compound & space group & case & method & remark & result & experiment \\
\hline
NiC6 & P6/mmm & - & r2SCAN+rVV10 & - & calculated electronic band gap 0.00 eV & - \\
K3Cu3As2 & R-3m & -1.5% biaxial strain in the (0001) plane & GLLB-SC & - & electron effective mass 0.45 m_0 & - \\
Zr$_{2}$NbN$_{3}$ & C2/m & - & PW91 & - & electronic density of states near the Fermi level (within about 0.4 eV) 0.382 states/eV per atom & - \\
BaCd$_{2}$Sb$_{2}$ & P$\bar{3}$m1 & - & GGA-PBEsol & - & elastic tensor component C$_{33}$ 64.00 GPa; elastic tensor component C$_{44}$ 9.08 GPa; Poisson's ratio ν$_{H}$ in the Hill approximation 0.328; longitudinal acoustic velocity (polycrystalline average) 3.141 km s⁻¹; polycrystalline transverse sound velocity 1.589 km s⁻¹; Θ$_{D}$ (elastic) 168.2 K & - \\
Ba$_{2}$SrTi$_{3}$O$_{9}$ & Cm & under biaxial strain of -0.5% in the (001) plane & PBE+U & doubtful & cell volume per atom 12.9 Å^3/atom & - \\
GeSi3 & P2/m & +0.8% biaxial strain in the (001) plane & r²SCAN & - & cell volume per atom 20.9 Å^3/atom & - \\
Rb$_{2}$AgBiCl$_{6}$ & Fm$\bar{3}$m & - & LDA (VWN) & - & electron effective mass 0.36 m_0 & - \\
TiTaRu$_{2}$ & P4/mmm & - & GGA-PBEsol & - & formation energy -0.53 eV atom⁻¹ & - \\
chalcopyrite LiInTe2 & I-42d & +1.5% biaxial strain in the (001) plane & SevenNet-l3i5 (machine-learned potential) & without LO-TO splitting & top zone-centre optical mode 295 cm⁻¹ & - \\
LaLuAl$_{2}$O$_{6}$ & P$\bar{3}$m1 & pressure: 6 GPa & GGA-PBEsol & - & cell volume per atom 12.0 Å^3/atom & - \\
PtHgPb & Imma & constrained to the PtAlPb lattice & DFT-LDA & - & mean nearest-neighbour distance 2.693 Å; mean bond length between the Hg site and its 12 nearest neighbours 2.984 Å & - \\
CsPbClI2 & Pmmm & - & GGA-PBE & - & cell volume per atom 45.6 Å^3/atom & - \\
CoNi$_{2}$Sn$_{6}$ & I4/mmm & under biaxial strain of -2.4% in the (001) plane & GGA-PBEsol & - & a 4.255 Å; length of lattice vector c 18.89 Å; ρ$_{calc}$ 8.631 g/cm^3; mean nearest-neighbour distance 2.636 Å; min. Sn–1NN distance 2.630 Å; longest Sn–X distance (X = first-shell neighbor) 3.176 Å & - \\
ordered Mg$_{0.625}$Zn$_{0.375}$O & R3m & under biaxial strain of -0.5% in the (0001) plane & rigid-ion Morse (force field) & - & energy relative to the unstrained structure 0.573 meV/atom; avg. in-plane stress (+ = tension) -1.956 GPa & - \\
hcp Os & - & - & PET-OMat-S (machine-learned potential) & - & elastic tensor component C$_{44}$ 233.6 GPa; Poisson's ratio ν$_{H}$ in the Hill approximation 0.241; longitudinal acoustic velocity (polycrystalline average) 5.660 km s⁻¹; polycrystalline transverse sound velocity 3.308 km s⁻¹; Θ$_{D}$ (elastic) 449.3 K & C44 270 GPa (single crystal), Poisson's ratio 0.25 (hcp, 298 K, annealed), longitudinal speed of sound 5750 m/s (polycrystal, 293 K), transverse speed of sound 3340 m/s (hcp), Debye temperature 500 K (low-temperature value) \\
Mg2GeSiN4 & Pc & +1.6% uniaxial strain along [100] & GGA-PBEsol & - & a 5.166 Å; b-axis lattice constant 6.518 Å; length of lattice vector c 5.371 Å; ρ$_{calc}$ 3.771 g/cm^3; mean nearest-neighbour distance 1.863 Å; min. N–1NN distance 1.753 Å & - \\
InGa$_{3}$Al$_{2}$P$_{6}$ & R3 & - & HSE06@PBE & - & calculated lowest direct bandgap 2.153 eV & - \\
AlB$_{2}$ & P6/mmm & under biaxial strain of +0.75% in the (10$\bar{1}$0) plane & GGA-PBEsol & without LO-TO splitting & top zone-centre optical mode 984 cm⁻¹ & unstrained AlB2 (hexagonal AlB2-type, P6/mmm): highest zone-centre phonon 980 cm⁻¹ (Raman scattering) \\
LiH$_{2}$OCl & Cmcm & under biaxial strain of -0.75% in the (100) plane & GGA-PBE & - & cell volume per atom 11.4 Å^3/atom & unstrained LiH2OCl (Cmcm): volume 11.10 Å³/atom (diffraction) \\
PtCoNi$_{2}$Ge$_{2}$Si$_{2}$ & Pm & ε$_{biax}$ = -1.5% in the (010) plane, all other strains zero & GGA-PBEsol & - & mean nearest-neighbour distance 2.292 Å; min. Ni–1NN distance 2.253 Å; longest Ni–X distance (X = first-shell neighbor) 2.769 Å & - \\
TiSi & Cmmm & - & LDA (VWN) & - & electronic density of states near the Fermi level (within about 0.2 eV) 0.602 states/eV per atom & - \\
Ta$_{3}$W$_{2}$Ru$_{5}$ & P4/mmm & - & MACE-MPA-0 (machine-learned potential) & without LO-TO splitting & top zone-centre optical mode 157 cm⁻¹ & - \\
InB$_{2}$AsBi$_{2}$ & Cm & - & PET-OMAD-S (machine-learned potential) & - & bulk elastic modulus 68 GPa & - \\
ZrSnSe3Te & - & sheet, +3% biaxial strain in its plane & GGA-PBEsol & - & lowest optical-branch frequency at the BZ center (negative for an imaginary mode) 41.41 cm⁻¹ & - \\